LDA (VWN) run on B2 PdMn (remark: not the ground state) finished: computed electronic band gap = 0.00 eV; vs experiment: PdMn (P4/mmm): band gap = 0 eV (metallic, no gap)
LDA run on Hf2SnSiO8 (I-4m2), -1% biaxial strain in the (001) plane finished: computed electronic band gap = 3.46 eV
PBE0@PBE run on SnSiO4 (Cmmm) finished: computed electronic band gap = 4.76 eV
r2SCAN run on rhombohedral Ta3W4 (R3, no. 146), [1-100], [11-20] shear strain component = +4.5% finished: computed electronic band gap = 0.00 eV
r2SCAN0 run on orthorhombic magnesium molybdate (Cmcm, no. 63) finished: computed electronic band gap = 6.42 eV; vs experiment: MgMoO4 (C2/m): band gap = 4.97 eV (single crystal, optical absorption edge)
HSE06@PBE run on rhombohedral BaHfN2 (R3m, no. 160), +1.2% biaxial strain parallel to (0001) finished: computed electronic band gap = 2.58 eV; vs experiment: unstrained BaHfN2 (P4/nmm): band gap = 2.17 eV (polycrystal, optical absorption edge)
LAK run on monoclinic HfTiSi2O8 (Pm, no. 6) finished: computed electronic band gap = 2.35 eV
rSCAN run on In2TeSe, two-dimensional (2D) nanosheet, ε_biax = -2% in plane finished: computed electronic band gap = 1.47 eV
revPBE run on orthorhombic CoNi2Si6 (Cmmm, no. 65) finished: computed electronic band gap = 0.00 eV
HSE06@PBE run on orthorhombic MgZnO2 (Pmc21, no. 26) finished: computed electronic band gap = 3.74 eV; vs experiment: Mg0.5Zn0.5O (alloy): band gap = 4.5 eV (film)
HSE06@PBE run on Ca2SnO4 (Pbam), -1.5% uniaxial strain along [001] finished: computed electronic band gap = 4.40 eV; vs experiment: unstrained Ca2SnO4 (Pbam): band gap = 5.05 eV
PBE0 run on tetragonal Ba2SnTiO6 (P4/mmm, no. 123), +1% biaxial strain parallel to (110) finished: computed electronic band gap = 4.04 eV